{"compound": "ZrRuGe2Si2", "space_group": "C2", "system": "-3% [010] uniaxial strain", "method": "DFT (PBE)", "remark": "doubtful: the average over energy may be far from the value at the Fermi level itself, and can even change the other way", "near-Fermi-level density of states (DOS, window half-width ≈ 0.2 eV) [states/eV per atom]": 0.293}
{"compound": "KAlSnO4", "space_group": "P31c", "method": "DFT (PBEsol)", "formation energy [eV per atom]": -2.14}
{"compound": "Hf3ZrO8", "space_group": "P-42m", "system": "+1% [001] uniaxial strain", "method": "DFT (PBEsol)", "V/N [Å3/atom]": 11.0}
{"compound": "CoFeNi", "space_group": "P3m1", "method": "EAM (force field)", "bulk modulus B [GPa]": 156, "experiment": "CoFeNi (alloy, Fm-3m): bulk modulus 177 GPa (from single-crystal sound velocities)"}
{"compound": "GeTe", "space_group": "P63mc", "method": "HSE06 hybrid DFT", "calculated VBM–CBM gap [eV]": 0.61, "experiment": "GeTe (R3m): optical gap 0.8 eV (crystalline, approximate absorption edge, probably Burstein-shifted above the true gap)"}
{"compound": "Fe2Pt3Co3", "space_group": "P4mm", "method": "EAM (force field)", "remark": "without LO-TO splitting", "highest-frequency Γ mode without LO–TO splitting [cm-1]": 284}
{"compound": "Cd2OTe", "space_group": "P3m1", "system": "under 1 GPa pressure", "method": "DFT (PBE)", "V/N [Å3/atom]": 24.9}
{"compound": "HfMo3N4", "space_group": "P4/mmm", "method": "LAK", "Fermi-level density of states [states/eV per atom]": 0.674}